Calculated properties

Compound & Symmetry & Case & Method & Remark & Highest zone-center phonon [cm-1] & experimental value \\
\hline
B$_3$As$_2$Sb & #44 & - & r²SCAN & without LO-TO splitting & 687 & - \\
Ag3PdNi & P2/m & at 16 GPa & MACE-MPA-0 (machine-learned potential) & without LO-TO splitting & 260 & - \\
MoPt$_4$ & #87 & +1% equibiaxial strain in (001), other strain components zero & r²SCAN & without LO-TO splitting & 162 & - \\
BaCu$_2$TiTe$_3$Se & #1 & - & r²SCAN+D3(BJ)-ATM & without LO-TO splitting & 310 & - \\
BaSrW$_2$O$_8$ & #119 & - & PET-OMAD-S (machine-learned potential) & without LO-TO splitting & 949 & - \\
PbHgSeTe & #187 & - & rVV10 & without LO-TO splitting & 145 & - \\
Rb$_2$LaBiS$_4$ & #10 & - & SevenNet-l3i5 (machine-learned potential) & without LO-TO splitting & 242 & - \\
LaPtNi & Imma & - & PBEsol & without LO-TO splitting & 226 & - \\
LiYSe$_2$ & #160 & - & PET-OMat-S (machine-learned potential) & without LO-TO splitting & 260 & - \\
gamma-magnesium orthogermanate & - & -1.5% uniaxial deformation along [001] & HSE06 & without LO-TO splitting & 789 & unstrained Mg2GeO4 (Fd-3m): highest zone-centre phonon 777 cm⁻¹ (powder, Raman) \\
D022 VNi3 & I4/mmm & -0.8% uniaxial strain along [001] & MEAM (force field) & without LO-TO splitting & 427 & - \\
Ag$_2$Ga$_2$S$_3$Te & #5 & biaxial ε$_∥$ = -0.75%, (010) plane & r²SCAN & without LO-TO splitting & 347 & - \\
InGa3Al4As8 & R3m & on the lattice of InGa3Al4P8 & r²SCAN & without LO-TO splitting & 435 & - \\
AgInBr4 & I-4 & at 3 GPa & HISS+SOC & without LO-TO splitting & 242 & - \\
K$_2$Li$_2$PtO$_4$ & #12 & -0.5% uniaxial deformation along [001] & PBEsol & without LO-TO splitting & 707 & - \\
MgZrRu4 & F-43m & - & LDA & without LO-TO splitting & 328 & - \\
SrLa & #164 & - & PET-OMAD-S (machine-learned potential) & without LO-TO splitting & 100 & - \\
MoGe & P4/nmm & - & PBEsol & doubtful: the smearing may have much effect on the result; without LO-TO splitting & 250 & - \\
lithium orthovanadate (Li$_3$VO$_4$) & #121 & - & HSE06 & without LO-TO splitting & 866 & Li3VO4 (Pmn21): highest zone-centre phonon 884 cm⁻¹ (powder, infrared absorption) \\
TiRuAl$_2$ & #216 & - & PBEsol & without LO-TO splitting & 381 & - \\
Cd$_2$Ga$_2$O$_5$ & #160 & - & PBEsol & without LO-TO splitting & 575 & - \\
CaS2 & I4/mcm & - & r²SCAN & without LO-TO splitting & 494 & - \\
arsenic selenide (As$_2$Se$_3$) & #12 & - & HSE06+D3(BJ) & without LO-TO splitting & 262 & - \\
Zr2CO & Pmma & - & SevenNet-0 (machine-learned potential) & without LO-TO splitting & 592 & - \\
D03 Fe$_3$Ga & - & P = 4 GPa & HSE06 & without LO-TO splitting & 282 & - \\
Ga2Al3P3Sb2 & R3m & - & PBEsol & without LO-TO splitting & 429 & - \\
InTe & Fm-3m & +3% shear strain between [001] and [110] & SevenNet-l3i5 (machine-learned potential) & without LO-TO splitting & 89 & - \\
Al$_3$P$_2$Sb & #8 & - & PET-OMAD-S (machine-learned potential) & without LO-TO splitting & 422 & - \\
Sr$_2$PtRh$_3$ & #166 & - & HSE06 & without LO-TO splitting & 210 & - \\
CoAl$_2$ & #225 & - & PBEsol & without LO-TO splitting & 332 & - \\
Hf$_2$PtSe$_3$STe$_2$ & #8 & biaxial ε$_∥$ = +3%, (001) plane & r²SCAN+D3(BJ) & without LO-TO splitting & 341 & - \\
arsenopyrite-type FeAsTe & - & -1% uniaxial deformation along [010] & HISS & without LO-TO splitting & 360 & - \\